Simulation summary

VPbS2 (space group P63/mmc)
functional: PET-OMAD-S (machine-learned potential)
remark: without LO-TO splitting
highest-frequency Γ mode without LO–TO splitting: 451 cm⁻¹

Fe2PtNi9 (space group P4/mmm)
functional: MACE-MPA-0 (machine-learned potential)
remark: without LO-TO splitting
highest-frequency Γ mode without LO–TO splitting: 257 cm⁻¹

orthorhombic LaNaO<sub>6</sub>Zr<sub>2</sub> (space group Imm2, no. 44), uniaxial strain ∥ [010]: +2%, transverse dimensions constant
functional: PBEsol
remark: without LO-TO splitting
highest-frequency Γ mode without LO–TO splitting: 769 cm⁻¹

trigonal ordered In<sub>0.5</sub>Ga<sub>0.5</sub>As (space group P3m1, no. 156), -1.5% biaxial strain in (0001), no Poisson relaxation
functional: PET-OMat-S (machine-learned potential)
remark: without LO-TO splitting
highest-frequency Γ mode without LO–TO splitting: 239 cm⁻¹

tetragonal MoO<sub>5</sub>W (space group I4mm, no. 107)
functional: PET-OMat-S (machine-learned potential)
remark: without LO-TO splitting
highest-frequency Γ mode without LO–TO splitting: 926 cm⁻¹

monoclinic AlBN<sub>2</sub> (space group Cm, no. 8), (100) biaxial strain, ε = -1.6%
functional: PBEsol
remark: without LO-TO splitting
highest-frequency Γ mode without LO–TO splitting: 1154 cm⁻¹

SeTeW, freestanding sheet
functional: Stillinger-Weber (force field)
remark: without LO-TO splitting
highest-frequency Γ mode without LO–TO splitting: 339 cm⁻¹

gallium monoarsenide (GaAs), -3% uniaxial strain parallel to [111]
functional: GFN1-xTB (tight binding)
remark: without LO-TO splitting
highest-frequency Γ mode without LO–TO splitting: 229 cm⁻¹
measured: unstrained GaAs (F-43m): highest zone-centre phonon = 269.1 cm⁻¹ (polycrystal, 295 K, micro-Raman)

tetragonal Ge<sub>3</sub>Si<sub>2</sub>Sn (space group I-4m2, no. 119), +3% biaxial strain in (001), no Poisson relaxation
functional: PBEsol
remark: without LO-TO splitting
highest-frequency Γ mode without LO–TO splitting: 352 cm⁻¹

cubic MnNi<sub>3</sub> (space group Pm-3m, no. 221), in the unit cell of Be<sub>3</sub>Mn
functional: PET-OMat-S (machine-learned potential)
remark: without LO-TO splitting
highest-frequency Γ mode without LO–TO splitting: 463 cm⁻¹

hexagonal MoS<sub>2</sub>Te<sub>2</sub>W (space group P-6m2, no. 187), +1.6% biaxial strain in (0001), no Poisson relaxation
functional: rVV10
remark: without LO-TO splitting
highest-frequency Γ mode without LO–TO splitting: 396 cm⁻¹

α-cristobalite GeO2 (space group P41212), +0.5% uniaxial strain along [110]
functional: PBEsol
remark: without LO-TO splitting
highest-frequency Γ mode without LO–TO splitting: 908 cm⁻¹
measured: unstrained GeO2 (rutile-type, P42/mnm): highest zone-centre phonon = 873 cm⁻¹ (300 K, micro-Raman spectroscopy)

trigonal ordered Ga<sub>0.5</sub>Al<sub>0.5</sub>As (space group P3m1, no. 156)
functional: GFN1-xTB (tight binding)
remark: without LO-TO splitting
highest-frequency Γ mode without LO–TO splitting: 321 cm⁻¹

AgAu2In (space group F-43m)
functional: PET-MAD-S 1.6 (machine-learned potential)
remark: without LO-TO splitting
highest-frequency Γ mode without LO–TO splitting: 122 cm⁻¹

hafnium(IV) selenide (HfSe<sub>2</sub>), freestanding sheet, biaxial in-plane strain ε = +0.8%
functional: PBEsol
remark: without LO-TO splitting
highest-frequency Γ mode without LO–TO splitting: 223 cm⁻¹

tetragonal AlTaW<sub>4</sub>Zr<sub>2</sub> (space group P4/mmm, no. 123)
functional: MACE-MPA-0 (machine-learned potential)
remark: without LO-TO splitting
highest-frequency Γ mode without LO–TO splitting: 238 cm⁻¹

orthorhombic CaO<sub>6</sub>SrZr<sub>2</sub> (space group Amm2, no. 38)
functional: MACE-MPA-0 (machine-learned potential)
remark: without LO-TO splitting
highest-frequency Γ mode without LO–TO splitting: 776 cm⁻¹

thorianite (thorium(IV) oxide), (001) biaxial strain, ε = +1%
functional: PBEsol
remark: without LO-TO splitting
highest-frequency Γ mode without LO–TO splitting: 456 cm⁻¹
measured: ThO2 (Fm-3m): highest zone-centre phonon = 466 cm⁻¹ (by Raman spectroscopy, on a single crystal)

In2NP (space group P3m1)
functional: PBE
remark: without LO-TO splitting
highest-frequency Γ mode without LO–TO splitting: 467 cm⁻¹

In4GaAlN6 (space group #156)
functional: PBEsol
remark: without LO-TO splitting
highest-frequency Γ mode without LO–TO splitting: 745 cm⁻¹

HfPtS2Se2 (space group Pm), +6.75% shear strain between [010] and [100]
functional: r²SCAN+rVV10
remark: without LO-TO splitting
highest-frequency Γ mode without LO–TO splitting: 333 cm⁻¹

trigonal Ag<sub>2</sub>H (space group P-3m1, no. 164)
functional: LDA
remark: without LO-TO splitting
highest-frequency Γ mode without LO–TO splitting: 473 cm⁻¹

trigonal C<sub>4</sub>PbSi<sub>3</sub> (space group P3m1, no. 156), uniaxial strain ∥ [11-20]: +1.5%, transverse dimensions constant
functional: GFN1-xTB (tight binding)
remark: without LO-TO splitting
highest-frequency Γ mode without LO–TO splitting: 846 cm⁻¹

cubic CCu<sub>3</sub>Hg (space group Pm-3m, no. 221)
functional: MACE-MPA-0 (machine-learned potential)
remark: without LO-TO splitting
highest-frequency Γ mode without LO–TO splitting: 428 cm⁻¹